First-principles data

[rMS-RPBEl] HfSn2SiO8 (space group Immm), (001) surface, 10.0 Å film: CBM depth below vacuum = 4.80 eV
[DFT-r2SCAN] Mg2Cu3Ga (space group P63/mmc), tin atom occupying a gallium lattice site (Sn_{Ga}), 1/6 substitution: substitution energy = 0.56 eV
[rVV10] MoNi7 (space group Fm-3m), Ta substituting for Mo, 1 in 4: density of states N(E) averaged over approximately EF ± 0.4 eV = 1.402 states/eV per atom, spin polarization around the Fermi energy = -19.59 %, net spin magnetization integrated over the cell = 5.986 Bohr magnetons, maximum spin magnetic moment on a single atom = 0.702 Bohr magnetons
[MACE-MPA-0 (machine-learned potential)] Mg7In2 (space group P-31m): polycrystalline shear modulus in the Voigt-Reuss-Hill approximation = 12.55 GPa, VRH Young's modulus = 33.79 GPa, c11 = 52.64 GPa, c12 = 31.04 GPa, c13 = 24.99 GPa, c33 = 62.19 GPa
[DFT-r2SCAN] Ag3CuIn8 (space group P422), neutral silver vacancy (V_{Ag}) (site 3 of 3), 24-atom host supercell: avg. 1NN radial relaxation around the defect (+ outward, − inward) = -0.097 Å, largest atomic shift in the host crystal = 0.145 Å
[DFT-HSE06] Ag2HgSnS2Se2 (space group Fmm2), arsenic atom occupying a sulfur lattice site (As_{S}), 12.5% As doping: calculated largest gap near EF = 0.210 eV, calculated ε(lowest unoccupied) − ε(highest occupied) = 0.000 eV
[DFT-PBEsol] KNaHg2Br6 (space group R-3), (11-20) facet, 14.2 Å thick film: CBM depth below vacuum = 4.25 eV
[DFT-PBEsol] AgCuZnGeTe4 (space group I-4), lead atom occupying a silver lattice site (Pb_{Ag}), 1/4 substitution: substitution energy = 0.81 eV
[DFT-r2SCAN] zinc-blende SnC (space group F-43m): cell length a = 5.051 Å
[DFT-HSE06] AuCu6Sn5 (space group Pm), Ge substituting for Sn (site 4 of 5), 1 in 10 (remark: doubtful: it includes the strain energy of another functional's geometry): substitution energy = -0.33 eV
[SevenNet-0 (machine-learned potential)] TlGaSe2 (space group I4/mcm): volume = 27.8 A^3/atom [measured: volume = 26.01 Å³/atom (diffraction)]
[DFT-HSE06] LaSc2Ga4 (space group Immm), (100) facet, 8.1 Å thick film (remark: doubtful: it includes the strain energy of another functional's geometry): surface energy per unit area = 1.39 J m-2
[DFT-r2SCAN] In2TeSe (space group R-3m), neutral In vacancy, 28-atom cell, from the pure elements: defect formation energy = 0.02 eV
[SOGGA] La4CoBi2 (space group I4/mmm), (100) surface, 9.9 Å film: density of states N(E) averaged over approximately EF ± 0.2 eV = 1.036 states/eV per atom
[DFT-r2SCAN] La4AlSn3 (space group Pmm2): density of states N(E) averaged over approximately EF ± 0.4 eV = 0.793 states/eV per atom
[MACE-MPA-0 (machine-learned potential)] Ru5Sn7 (space group I4mm): heat of formation = -0.14 eV per atom
[DFT-PBEsol] La6GaSb2 (space group P-62m): c33 = 73.14 GPa, c44 = 24.53 GPa, Poisson's ratio (Hill) = 0.328, isotropic aggregate VP = 3.412 km/s, transverse sound velocity vt of the polycrystalline aggregate = 1.725 km/s, elastic-constant Debye temperature TD = 184.3 K
[AM05] CuInCl4 (space group I-4), neutral indium-on-copper antisite (In_{Cu}), 30-site supercell, all Δμ = 0 relative to the elemental phases (remark: doubtful: it includes the strain energy of another functional's geometry): defect formation energy = -0.03 eV
[DFT-r2SCAN] Ti5WZn2 (space group I4/mmm), zirconium atom occupying a titanium lattice site (Zr_{Ti}) (next to 8 Ti, 2 W and 4 Zn), 1/20 substitution: density of states N(E) averaged over approximately EF ± 0.4 eV = 1.202 states/eV per atom
[r2SCAN+SOC] Hf4C2SbAs (space group P-6m2), titanium atom occupying a hafnium lattice site (Ti_{Hf}) (site 1 of 2), 1/16 substitution: substitution energy = 0.33 eV
[PBEsol+DMFT] palladium ditelluride (space group P-3m1), cadmium atom occupying a palladium lattice site (Cd_{Pd}), 16.7% Cd doping: largest long-lived d-shell local moment in the paramagnetic state = 0.029 Bohr magnetons, largest equal-time local magnetic moment of any d shell = 0.833 Bohr magnetons
[vdW-DF2] ZnSb2Te (space group R3m), neutral interstitial hydrogen (H_{i}), 28-site supercell, all Δμ = 0 relative to the elemental phases (remark: doubtful: it includes the strain energy of another functional's geometry): defect formation energy = 1.56 eV
[TM] Ag6SiSO8 (space group I41/amd), ruthenium atom occupying a silver lattice site (Ru_{Ag}) (4-fold site), 1/12 substitution (remark: doubtful: the moment doesn't fit the electron count, so bands are partly filled on this k-mesh): calculated ε(lowest unoccupied) − ε(highest occupied) = 0.000 eV
[DFT-r2SCAN] In2Te, film with its surfaces parallel to the (110) planes, with a thickness of about 12 Å: density of states N(E) averaged over approximately EF ± 0.2 eV = 0.312 states/eV per atom
[DFT-HSE06] Mn2CoSb (space group F-43m), (110) facet, 6.3 Å thick film (remark: doubtful): workfunction = 4.05 eV
[PET-MAD-S 1.6 (machine-learned potential)] CaRuAsF (space group P4/nmm), (100) facet, 12.1 Å thick film: surface energy per unit area = 1.35 J m-2
[DFT-r2SCAN] Ta5Nb6Pd (space group Immm), (001) facet, 13.7 Å thick film: surface energy per unit area = 2.66 J m-2
[PET-MAD-S 1.6 (machine-learned potential)] CsRbCaCl4 (space group I4mm), (100) facet, 5.3 Å thick film: surface energy per unit area = 0.18 J m-2
[DFT-HSE06] Cs2ThH2S4 (space group P-1): volume = 29.2 A^3/atom
[vdW-DF-cx] ullmannite-type IrBiSe, lead atom occupying a bismuth lattice site (Pb_{Bi}), 1/8 substitution: calculated largest gap near EF = 0.444 eV, calculated ε(lowest unoccupied) − ε(highest occupied) = 0.000 eV
[r2SCAN+SOC] Ba2AgIn7 (space group C222), magnesium atom occupying an indium lattice site (Mg_{In}) (site 1 of 5), 1/21 substitution: density of states N(E) averaged over approximately EF ± 0.4 eV = 0.373 states/eV per atom
[DFT-PBEsol] HfNiAl (space group P-62m), (10-10) facet, 5.9 Å thick film: surface energy per unit area = 2.46 J m-2